Simulation summary

* Ba3Ga2O5Cl2 (I4/mmm): r2SCAN+rVV10 volume per atom 17 Å^3/atom
* La1 Re1 Si1 (P4/nmm), no spin: DFT (PBE) volume per atom 22 Å^3/atom
* Ba3Hf2O7 (I4/mmm): r2SCAN meta-GGA volume per atom 16 Å^3/atom
* Ag2HgI4 (I-4): HSEsol volume per atom 37 Å^3/atom [observed: volume = 36.01 Å³/atom (diffraction)]
* NbMnAs (P-62m): DFT (PBE) volume per atom 15 Å^3/atom
* Co1 Li1 Pd2 (Fm$\bar{3}$m): r2SCAN meta-GGA volume per atom 13 Å^3/atom
* I (Ccce): r2SCAN+D3 volume per atom 41 Å^3/atom [observed: I (Cmce): volume = 42.63 Å³/atom (diffraction)]
* Ca1 F6 Mo1 (P4/mnc): r2SCAN+U volume per atom 18 Å^3/atom
* Al8 Lu1 Mn4 (I4/mmm): r2SCAN meta-GGA volume per atom 15 Å^3/atom
* Ag2 Cd1 Se2 (P$\bar{3}$m1): r2SCAN+rVV10 volume per atom 22 Å^3/atom
* AgMnF6 (P2/c): r2SCAN+U volume per atom 13 Å^3/atom
* Bi1 Br6 Li1 (R$\bar{3}$): r2SCAN+rVV10 volume per atom 29 Å^3/atom
* Cu1 F7 Sn1 (Imma): r2SCAN meta-GGA volume per atom 14 Å^3/atom
* Cr2 Li1 Mg1 O7 (P1): r2SCAN+U volume per atom 12 Å^3/atom
* Co3FeSe8 (P2/m): r2SCAN+rVV10 volume per atom 17 Å^3/atom
* K2 Li2 S4 Ti1 (P4$_{2}$/mcm): HSEsol volume per atom 23 Å^3/atom
* B2 S1 Se1 (Pmn2$_{1}$): r2SCAN+rVV10 volume per atom 14 Å^3/atom
* TlCu2VO4 (P-421c): r2SCAN meta-GGA volume per atom 16 Å^3/atom
* Li1 Sb1 Zn1 (F$\bar{4}$3m): r2SCAN+rVV10 volume per atom 20 Å^3/atom
* Mn2 O4 V1 (Imma): r2SCAN+U volume per atom 11 Å^3/atom
* Mg2RuCd (Fm-3m): r2SCAN+rVV10 volume per atom 17 Å^3/atom
* NiRe2O8 (C2/m): r2SCAN+U+rVV10 volume per atom 14 Å^3/atom
* As1 Ba1 Ge1 Mn2 (P4/mmm): DFT (PBE) volume per atom 22 Å^3/atom
* CsRbH2 (R-3m): r2SCAN+rVV10 volume per atom 29 Å^3/atom
* N2 Ru1 U2 (I4/mmm): r2SCAN meta-GGA volume per atom 15 Å^3/atom
* Fe2 Mg1 O4 (P$\bar{3}$m1): r2SCAN+rVV10 volume per atom 11 Å^3/atom [observed: Fe2 Mg1 O4 (P4122): volume = 9.98 Å³/atom (diffraction)]
* BiCuF6 (R-3): r2SCAN meta-GGA volume per atom 14 Å^3/atom
* Ag1 F7 V1 (P2$_{1}$/m): r2SCAN+U volume per atom 15 Å^3/atom
* Li5BiS4 (P2/c): r2SCAN+rVV10 volume per atom 18 Å^3/atom
* P2 Pr1 Ru2 (I4/mmm): r2SCAN meta-GGA volume per atom 17 Å^3/atom
* pyrite-type SiP$_{2}$ (Pa$\bar{3}$), no spin: DFT (PBE) volume per atom 16 Å^3/atom [observed: SiP2 (Pa-3): volume = 15.28 Å³/atom (diffraction)]
* Ge1 La2 Zn1 (Amm2): r2SCAN meta-GGA volume per atom 27 Å^3/atom